vdW-DF2 run on Li2GeO3 (space group Cmc21) (remark: without LO-TO splitting) finished: top zone-centre optical mode = 727 1/cm
r2SCAN+rVV10 run on VAu2 (space group Cmcm) finished: V spin moment = 2.17 Bohr magnetons
r2SCAN+D4 run on niobium tin carbide MAX phase (space group P63/mmc) finished: bulk modulus B_0 = 175 GPa [lab value: bulk modulus 180 GPa (MAX phase)]
HSEsol run on ilmenite sodium bismuthate(V) finished: volume per atom = 14.0 Å³/atom [lab value: volume 14.30 Å³/atom (diffraction)]